Calculated properties

Q: What does DFT-HSE06 give for intermetallic Cr2Pd4AgAu in I4/mmm?
A: The atomic volume is 15.7 A^3/atom.

Q: What does r2SCAN+D3(BJ) give for K2GeF6 in P-3m1?
A: The atomic volume is 13.7 A^3/atom.
Experiment gives K2GeF6 (P-3m1) a volume of 14.13 Å³/atom (diffraction).

Q: What does PET-MAD-S 1.6 (machine-learned potential) give for NbSi in P213?
A: The atomic volume is 15.8 A^3/atom.

Q: What does DFT-r2SCAN give for GeSi7 in C2/m?
A: The atomic volume is 21.6 A^3/atom.

Q: What does rev-vdW-DF2 give for SeS7 in P1?
A: The atomic volume is 24.7 A^3/atom.

Task: estimate the DFT-PBEsol result for Ba5SeS3Te in Imm2.
Answer: atomic volume 34.7 A^3/atom

Q: What does HSE12s give for Mg3ZnN in Pm-3m?
A: The atomic volume is 15.5 A^3/atom.

Q: What does GFN1-xTB (tight binding) give for ordered Ga0.4Al0.6P in Cm?
A: The atomic volume is 21.8 A^3/atom.

Q: What does DFT-PBEsol give for La2Au4Zn2AlGa in C222?
A: The atomic volume is 20.5 A^3/atom.

Task: estimate the DFT-PBEsol result for the magnesium hafnium titanium oxide MgHfTiO5 in Cmc2_1.
Answer: atomic volume 12.2 A^3/atom

Task: estimate the MACE-MPA-0 (machine-learned potential) result for intermetallic Co2Pt6Ni in Fmmm.
Answer: atomic volume 14.3 A^3/atom

Q: What does DFT-PBEsol give for MgCd4O5 in I4/m?
A: The atomic volume is 12.4 A^3/atom.

Task: estimate the DFT-r2SCAN result for ordered Cd0.25Hg0.75Se in Pmn2_1.
Answer: atomic volume 29.5 A^3/atom

Task: estimate the DFT-PBEsol result for rock-salt NpS.
Answer: atomic volume 19.9 A^3/atom

Task: estimate the PET-OMat-S (machine-learned potential) result for intermetallic FePdNi in I4mm.
Answer: atomic volume 12.7 A^3/atom

Task: estimate the DFT-PBEsol result for intermetallic AlNi6Cu in P4/mmm.
Answer: atomic volume 10.7 A^3/atom

Task: estimate the DFT-HSE06 result for Ba2S5O in C2.
Answer: atomic volume 28.5 A^3/atom

Q: What does DFT-PBEsol give for VCr3Pt12 in Im-3m?
A: The atomic volume is 14.4 A^3/atom.

Q: What does MACE-MPA-0 (machine-learned potential) give for the calcium tin cadmium oxide CaSnCd2O4 in Pmm2?
A: The atomic volume is 19.4 A^3/atom.

Task: estimate the DFT-r2SCAN result for CaScAu4 in P4/mmm.
Answer: atomic volume 19.7 A^3/atom

Task: estimate the MACE-MPA-0 (machine-learned potential) result for intermetallic PrNi2In in Pmma.
Answer: atomic volume 19.1 A^3/atom

Task: estimate the DFT-PBEsol result for LuSF in R-3m.
Answer: atomic volume 17.9 A^3/atom
In experiments on it, the volume is 18.72 Å³/atom (diffraction).

Q: What does DFT-HSE06 give for ordered SrS0.25Se0.75 in Cmmm?
A: The atomic volume is 30.0 A^3/atom.

Q: What does DFT-PBEsol give for intermetallic LaAuAlGa5 in P4mm?
A: The atomic volume is 19.7 A^3/atom.